tetragonal FeZr2: theory against experiment

### Lattice constant a
| source | value | notes |
|---|---|---|
| expt. | 6.369 Å | powder X-ray diffraction |
| expt. | 6.385 Å | diffraction |
| PBEsol | 6.177 Å | calculated |
| r2SCAN | 6.224 Å | calculated |

### Band gap
| source | value | notes |
|---|---|---|
| expt. | 0 eV | C16, a metal, no gap |
| optB86b-vdW+SOC | 0.00 eV | calculated |
| HISS | 0.00 eV | calculated |
| r2SCAN | 0.00 eV | calculated |
| PBEsol | 0.00 eV | calculated |
| PBE | 0.00 eV | calculated |
| rev-vdW-DF2 | 0.00 eV | calculated |
| LDA | 0.00 eV | calculated |
| BLYP | 0.00 eV | calculated |
| MS2 | 0.00 eV | calculated |
| AM05 | 0.00 eV | calculated |
| vdW-DF3-opt2 | 0.00 eV | calculated |
| SCAN | 0.00 eV | calculated |
| WC | 0.00 eV | calculated |
| HSE06 | 0.00 eV | calculated |

### Debye temperature
| source | value | notes |
|---|---|---|
| expt. | 261 K | polycrystal, calorimetric, relaxation calorimetry |
| r2SCAN | 207 K | calculated |
| PBEsol | 267.7 K | calculated |
| PET-OMAD-S (machine-learned potential) | 237.3 K | calculated |